Calculated properties

crystal, symmetry, system, functional, remark, result, experiment
NiPt, P-6m2, -, DFT-PBE, -, volume 13.6 Å³/atom, -
NbTaV2O8, Pm, ε_biax = +1% in the (001) plane, revPBE, -, density of states within about 0.4 eV of the Fermi level 0.380 states/eV per atom; spin polarisation near the Fermi level 78.64 %; largest spin moment on one atom 1.810 μB, -
Rb2O6IBr, Cm, -, DFT-PBEsol, -, mean electron mass 0.54 m_e, -
CuMnSb, I-4m2, uniaxial strain ∥ [110]: +3%, DFT-PBEsol, -, mean transverse strain -1.184 %, -
PbTi2GeO6, P4mm, -, DFT (LDA), doubtful: it includes the strain energy of another functional's geometry, energy of formation -2.55 eV/atom, -
HfSn3O8, C222, -, hybrid DFT (HSE06), -, theoretical band gap 4.19 eV, -
1T-HfSe2, P-3m1, -, r2SCAN+rVV10, -, lowest optical phonon at the zone centre (negative if imaginary) 106.5 cm⁻¹, -
alpha-Si3N4, P31c, -, DFT-PBEsol, -, lattice constant a 7.774 Å; lattice constant c 5.635 Å; density 3.160 g/cm³; mean distance to the nearest neighbour 1.732 Å; shortest distance from Si to its first shell of neighbours 1.726 Å; longest distance from Si to its first shell of neighbours 1.753 Å, "a = 7.818, c = 5.591 Å (α, single crystal, X-ray diffraction), density 3.2 g/cm³ (α, 300 K)"
NaFeF3, Cmcm, ε_biax = +0.5% in the (010) plane, DFT-PBE, -, lattice constant a 3.163 Å; lattice constant b 10.39 Å; lattice constant c 7.513 Å; density 3.656 g/cm³; mean distance to the nearest neighbour 2.144 Å; shortest distance from Na to its first shell of neighbours 2.333 Å, "NaFeF3 (Cmcm): a = 3.138, b = 10.209, c = 7.459 Å (300 K, diffraction, on the paper's own axes)"
MnFePtPd5, Pmmm, -, DFT (LDA), -, density of states within about 0.2 eV of the Fermi level 0.728 states/eV per atom; spin polarisation near the Fermi level -7.08 %; largest spin moment on one atom 3.849 μB, -
Bi5SbSeTe8, -, "2D slab, isotropic in-plane strain of +1%", revPBE+D3(BJ), -, theoretical band gap 0.66 eV, -
BaCaSn2O6, Fm-3m, -, DFT-PBEsol, -, energy of formation -2.24 eV/atom, -